Computed values

Ag2CuSbS4 (space group I-4) by HSE => theoretical smallest direct gap 1.104 eV, hole mass (harmonic mean over directions) 0.394 m_e
cubic perovskite CsMgCl3 (space group Pm-3m), at 1 GPa by HSE => theoretical smallest direct gap 5.840 eV; vs observed: CsMgCl3 (P63/mmc) at ambient pressure: band gap 8.5 eV
KAgTl2O2 (space group Cm, No. 8), same cell size and shape as KNaTl2O2 by r²SCAN => theoretical smallest direct gap 1.359 eV
chalcopyrite MgSiP2 (space group I-42d), -2% uniaxial strain along [110] by HSE => theoretical smallest direct gap 2.086 eV; vs observed: unstrained MgSiP2 (chalcopyrite, I-42d): band gap 2.03 eV (298 K, pseudodirect, E perpendicular to c, photoconductivity)
SrSc2TiO6 (space group P-3m1) by HSE => theoretical smallest direct gap 3.469 eV
Bi2Se2Te (space group R3m) by r2SCAN+D3(BJ) => theoretical smallest direct gap 0.614 eV; vs observed: Bi2Se2Te (alloy, R-3m): band gap 0.25 eV (ARPES at 10-80 K)
RbPtO6Cl (space group P312, No. 149), under uniaxial strain of +1% in the [0001] direction by GGA-PBEsol => theoretical smallest direct gap 1.718 eV
Sr3Ca3GeO8 (space group C2/m, No. 12), (001) biaxial strain, ε = +3% by HSE => theoretical smallest direct gap 3.596 eV
CaMg2Sb2 (space group P-3m1, No. 164), under uniaxial strain of +1% in the [11-20] direction by BLYP => theoretical smallest direct gap 1.383 eV
Sb2Se2Te (space group R-3m, No. 166), under uniaxial strain of -2% in the [11-20] direction by HSE12s+SOC => theoretical smallest direct gap 0.440 eV
Te2Se (space group R3m, No. 160) by HSEsol => theoretical smallest direct gap 0.927 eV
orthorhombic silicon disulfide (space group Ibam, No. 72), under uniaxial strain of -1.5% in the [100] direction by HSE06+D3 => theoretical smallest direct gap 4.512 eV
Rb2CuAgZn2Se4 (space group C2/m, No. 12), under uniaxial strain of -0.8% in the [100] direction by WC => theoretical smallest direct gap 1.578 eV
Cs2Li2OIBr (space group I4mm, No. 107) by evGW0@PBEsol => theoretical smallest direct gap 3.336 eV
Sc4Y3N7 (space group Immm, No. 71) by HSE => theoretical smallest direct gap 1.255 eV
GaPbO3 (space group P-31m, No. 162), same cell size and shape as AlPbO3 by LAK => theoretical smallest direct gap 0.924 eV
MgCd2HgS4 (space group Pm) by DD-RSH-CAM => theoretical smallest direct gap 2.683 eV
Cu2CdHfSe2Te2 (space group Fmm2, No. 42), (001) biaxial strain, ε = +1% by GLLB-SC => theoretical smallest direct gap 1.721 eV
Hf2ZrS4Se2 (space group P3m1) by HISS => theoretical smallest direct gap 2.465 eV
ZnTl2Cl2 (space group I4/mmm, No. 139) by HSE => theoretical smallest direct gap 3.035 eV
BeHg2ZnTe4 (space group R3m, No. 160), (10-10) biaxial strain, ε = -1.2% by GW (G0W0 from r2SCAN) => theoretical smallest direct gap 0.877 eV
Sn3S5Se (space group P31m, No. 157), (0001) biaxial strain, ε = +0.75% by HLE17 => theoretical smallest direct gap 1.777 eV
Al2InGa2As5 (space group Cm, No. 8), (010) biaxial strain, ε = -2.4% by HSE => theoretical smallest direct gap 1.586 eV, energy relative to the unstrained cell 13.29 meV/atom, mean in-plane stress, positive in tension -3.771 GPa
BaZrSb2O8 (space group P-3m1, No. 164) by HSE => theoretical smallest direct gap 4.495 eV
YGaF6 (space group Fm-3m, No. 225), (001) biaxial strain, ε = -1% by DD-r2SCANH => theoretical smallest direct gap 13.18 eV
Ba2YSbO6 (space group R-3, No. 148), same cell size and shape as Ba2BiSbO6 by HSE => theoretical smallest direct gap 5.155 eV
Ga2AlPSb2 (space group P3m1, No. 156), (10-10) biaxial strain, ε = -1% by HISS (remark: doubtful) => theoretical smallest direct gap 0.396 eV
CuNbO3 (space group R-3, No. 148) by r²SCAN => theoretical smallest direct gap 1.307 eV; vs observed: CuNbO3 (C2/m): smallest direct gap 2.09 eV (powder, diffuse reflectance)
CsNaOsO4 (space group I-4, No. 82) by HSE => theoretical smallest direct gap 2.596 eV
Ga2AlIn2Sb5 (space group R3m, No. 160) by HISS => theoretical smallest direct gap 0.845 eV
SrCdO2 (space group Pnma, No. 62), same cell size and shape as SrZnO2 by HSE => theoretical smallest direct gap 2.345 eV
Pd3ZnO6 (space group Cmmm, No. 65) by DFT-LDA (remark: doubtful: the gap is so narrow that the bands may be crossed or inverted) => theoretical smallest direct gap 0.196 eV